According to HSE06 hybrid DFT, Sc2RuZn4 (P4/nmm) has a DOS within ~0.4 eV of EF of 0.159 states/eV per atom.

At the HSE06 hybrid DFT level, V_O (q = 0) in trigonal SrCoSeO6 (P312) (27-atom cell) shows a total magnetization of the cell of 3 μ_B and a largest local magnetic moment (spin contribution) of 1.682 μ_B.

At the DFT (PBEsol) level, orthorhombic ordered In0.5Sc0.5N (Pmc2_1) shows a cell volume per atom of 15 Å3/atom.

According to DFT (PBEsol), HfZr4Co5 (P4/mmm) has a DOS within ~0.4 eV of EF of 1.018 states/eV per atom.

At the HSE06+D3(BJ) level, a free-standing 2D crystal of orthorhombic NbNiTe5 (Cmcm) (2 layers) (remark: doubtful) shows a DOS within ~0.2 eV of EF of 0.196 states/eV per atom.

At the DFT (PBEsol) level, the (010) surface of BaSr2RhO5 (Immm) (5.9 Å film) shows a DOS within ~0.2 eV of EF of 0.481 states/eV per atom, a DOS spin polarization near EF of -45.31 % and a largest local magnetic moment (spin contribution) of 0.396 μ_B.

At the DFT (PBEsol) level, O_S in monoclinic ordered AgInS0.5Se1.5 (C2) (1 in 4) shows a substitution energy of -0.5 eV.

According to mBEEF, the (10-10) surface of Y3PdAl3Si2 (P-62m) (5.9 Å film) has a DOS within ~0.2 eV of EF of 0.338 states/eV per atom.

According to r2SCAN meta-GGA, the (100) facet of tetragonal LaAu2Zn2 (I4/mmm) (6.1 Å film) has an E_surf of 1.1 J/m2.

According to DFT (PBEsol), Ga_Pt (site 1 of 3) in trigonal Pt3Ni2CuAl9 (P3m1) (1 in 9) has a DOS within ~0.4 eV of EF of 0.205 states/eV per atom.

According to r2SCAN+rVV10, O_C in trigonal HfTaCN (P3m1) (1 in 9) has a substitution energy of -2.6 eV.

At the HSE06 hybrid DFT level, Ru4AuAl5 (P4/mmm) shows a computed bandgap of 0.0 eV.

According to r2SCAN meta-GGA, tetragonal HfPt9Sn2 (P4/mmm) has an a of 4.015 angstrom and a c-axis lattice parameter of 12.09 angstrom.

At the HISS level, In5Al3As4Sb4 (R3m) shows a computed widest band gap in the vicinity of the Fermi level of 0.376 eV and a computed HOMO-LUMO energy gap ΔEHL of 0.376 eV.

At the PET-OMat-S (machine-learned potential) level, V_Nb (q = 0) in cubic NbCr (Pm-3m) (32-atom cell, Cr-rich) shows a formation energy of 4.4 eV.

At the HSE06 hybrid DFT level, CoPdZrSi2 (F222) shows a DOS within ~0.4 eV of EF of 0.417 states/eV per atom, a shear modulus (VRH average) of 99.91 GPa, a modulus of elasticity (Hill average) of 255.0 GPa, a ΔH_mix relative to Co2ZrSi2 (I4/mmm) and Pd2ZrSi2 (I4/mmm) of 91.65 meV atom⁻¹, a Hill-averaged Poisson ratio of 0.276 and a longitudinal wave velocity of the polycrystalline aggregate of 6.677 km s⁻¹.

At the r2SCAN+rVV10 level, orthorhombic Sc7Co2S2 (Imm2) shows a DOS within ~0.4 eV of EF of 0.725 states/eV per atom.

At the r2SCAN meta-GGA level, the (110) facet of tetragonal Ta5Fe (P4/mmm) (9.0 Å film) shows an E_surf of 2.6 J/m2.

According to HISS, the (110) facet of monoclinic Sr2Ru3O8 (C2/m) (10.8 Å film) has a net magnetization of 0.3 μ_B/atom.

According to r2SCAN+D3(BJ), Y2VO5 (C2/c) has a ΔEf of -3.4 eV atom⁻¹.

At the DFT (PBEsol) level, S_P (site 4 of 4) in triclinic Zr7P4 (P-1) (1 in 16) shows a substitution energy of -0.1 eV.

At the r2SCAN meta-GGA level, Nb substituting for Zr in cubic BaZrO3 (Pm-3m) (1 in 8) shows an a of 4.193 angstrom, a mean dopant–neighbour distance over the 6 closest atoms of 2.045 angstrom and a change in cell volume per atom of -0.916 %.

At the DFT (PBEsol) level, cubic V6CoRh (Pm-3) shows a DOS within ~0.4 eV of EF of 1.006 states/eV per atom, a shear modulus (VRH average) of 115.4 GPa, a modulus of elasticity (Hill average) of 297.2 GPa, an elastic modulus C11 of 435.6 GPa, an elastic modulus C12 of 131.7 GPa and an elastic modulus C44 of 95.92 GPa.

According to r2SCAN+D3(BJ)-ATM, Ag_Lu in scheelite-type LuVO4 (1 in 8) has a computed widest band gap in the vicinity of the Fermi level of 2.226 eV and a computed HOMO-LUMO energy gap ΔEHL of 0.484 eV. In the lab, undoped LuVO4 (I41/amd) shows a band gap of 3.87 eV (luminescence excitation spectra).